{"compound": "Ag6SnSb", "space_group": "Pmm2", "system": "+3% biaxial strain in the (001) plane", "method": "SevenNet-l3i5 (machine-learned potential)", "V/N [Å³/atom]": 20.1}
{"compound": "HgB2TiO6", "space_group": "R-3", "system": "-0.75% biaxial strain in the (0001) plane", "method": "DFT (PBE)", "V/N [Å³/atom]": 10.8}
{"compound": "ScAlP2", "space_group": "P3m1", "method": "PET-OMat-S (machine-learned potential)", "V/N [Å³/atom]": 23.5}
{"compound": "Pb3MgO4", "space_group": "P4/mmm", "method": "DFT (PBEsol)", "V/N [Å³/atom]": 16.8}
{"compound": "molybdenum phosphide", "space_group": "P6_3/mmc, No. 194", "system": "relaxed from P63/mmc", "method": "PET-MAD-S 1.6 (machine-learned potential)", "V/N [Å³/atom]": 14.4, "expt.": "MoP (P-6m2): volume 14.35 Å³/atom (diffraction)"}
{"compound": "ordered Ga0.5Al0.5Sb", "space_group": "R3m, No. 160", "method": "DFT-LDA", "V/N [Å³/atom]": 28.1}
{"compound": "NiPb3P4", "space_group": "I-42m, No. 121", "method": "MACE-MPA-0 (machine-learned potential)", "V/N [Å³/atom]": 26.1}
{"compound": "Heusler TiCo2Sn", "space_group": "Fm-3m", "method": "vdW-DF-C09", "V/N [Å³/atom]": 13.7, "expt.": "volume 14.02 Å³/atom (diffraction)"}
{"compound": "HfGeSi2O8", "space_group": "Imm2, No. 44", "system": "biaxial ε_∥ = +1%, (001) plane", "method": "PET-MAD-S 1.6+D3(BJ) (machine-learned potential)", "V/N [Å³/atom]": 9.5}
{"compound": "CsCl-type potassium iodide", "system": "biaxial ε_∥ = +0.8%, (110) plane", "method": "DFT-LDA", "V/N [Å³/atom]": 35.8, "expt.": "unstrained KI (Fm-3m): volume 44.09 Å³/atom (diffraction)"}
{"compound": "rock-salt hafnium carbide", "space_group": "Fm-3m, No. 225", "method": "revPBE", "V/N [Å³/atom]": 12.8}
{"compound": "nickel oxide", "space_group": "F-43m, No. 216", "method": "DFT (PBE)", "remark": "doubtful", "V/N [Å³/atom]": 11.3, "expt.": "NiO (Fm-3m): volume 9.11 Å³/atom (diffraction)"}